First-principles data

## TiAgCuRu (P4mm)
r2SCAN meta-GGA results
cell volume per atom: 15 Å³/atom

## B3 AlSb, biaxial ε∥ = +3%, (110) plane
DFT (PBEsol) results
cell volume per atom: 30 Å³/atom
experiment: unstrained AlSb (F-43m): volume 28.86 Å³/atom (diffraction)